| Formula | Symmetry | Functional | Remark | ΔHf [eV/atom] | experimental value |
|---|---|---|---|---|---|
| MgPt₂In | I4/mmm | RPA@r2SCAN | - | -0.7 | - |
| MoNiCu₂ | P4mm | hybrid DFT (HSE06) | doubtful: it includes the strain energy of another functional's geometry | 0.2 | - |
| Ge₅Sn₃ | R3m | N12 | - | 0.1 | - |
| SrCaNI | P6₃mc | DFT (PBEsol) | - | -1.3 | - |
| CaNbSbO₆ | Cm | MS1 | doubtful: it includes the strain energy of another functional's geometry | -2.4 | - |
| Ti3Ni2Zn3 | P-62m | r2SCAN+rVV10 | - | -0.3 | - |
| Zn₅CdTe₆ | P31m | AM05 | - | -0.3 | - |
| Lu₂PdZnO₆ | R3̄ | BEEF-vdW | - | -2.1 | - |
| Sb₈Te₅S₇ | Pm | r2SCAN+rVV10 | - | -0.2 | - |
| orthorhombic AgCNS | Pnnm | PET-OMAD-S+D3(BJ) (machine-learned potential) | - | 0.3 | AgCNS (C2/c): formation enthalpy 88 kJ/mol, or 0.228 eV/atom (298 K) |
| LuZnPO | R-3m | r2SCAN-L | doubtful: it includes the strain energy of another functional's geometry | -2.0 | - |
| ScIn2AuO6 | P-1 | hybrid DFT (HSE06) | - | -1.7 | - |
| KYSe₂ | P3̄m1 | DFT (PBEsol) | - | -1.7 | - |
| MgZn₂Se₃ | P3m1 | DFT (LDA) | - | -0.8 | - |
| Ca₅Se₄Te | I4/m | WC | - | -2.0 | - |
| Cd₃ZnTe₂S₂ | Pmm2 | DFT (PBEsol) | - | -0.5 | - |
| Y₂GaSi₂ | P4/mbm | hybrid DFT (HSE06) | - | -0.8 | - |
| Ta₃W₆NbMo₂ | Immm | DFT (r2SCAN) | - | -0.1 | - |
| HfTaGaC | P3̄m1 | PET-MAD-S 1.6 (machine-learned potential) | - | -0.7 | - |
| Sc₂Cd₂C | R3̄m | r2SCAN+D3(BJ)+SOC | doubtful: it includes the strain energy of another functional's geometry | -0.5 | - |
| AuInGe₂O₆ | R3 | SCAN+rVV10 | doubtful: it includes the strain energy of another functional's geometry | -1.3 | - |
| ZnPd2In | Fm-3m | DFT (r2SCAN) | - | -0.6 | - |
| Ti2TaLi | P4/mmm | PET-OMat-S (machine-learned potential) | - | 0.2 | - |
| TiIr₂In | I4/mmm | DFT (r2SCAN) | - | -0.7 | - |
| Ru₃Sn₂Si | Cmmm | r2SCAN+rVV10 | - | -0.2 | - |
| Ni₂AgAl₃ | Cmmm | GAM | - | -0.3 | - |
| Cd₂InN | R3̄m | DFT (PBEsol) | - | 0.4 | - |
| TaNi | P4/nmm | PET-OMat-S (machine-learned potential) | - | -0.2 | - |
| CuAu-ordered CuInTe2 | P-4m2 | WC | doubtful: it includes the strain energy of another functional's geometry | -0.2 | CuInTe2 (I-42d): formation enthalpy -107.1 kJ/mol |
| Ca₂ZnNSb | P4/mmm | DFT (r2SCAN) | - | -0.9 | - |
| MgSbAs | I2₁2₁2₁ | SevenNet-0 (machine-learned potential) | - | -0.2 | - |
| V₂Al | I4/mmm | hybrid DFT (HSE06) | - | -0.3 | - |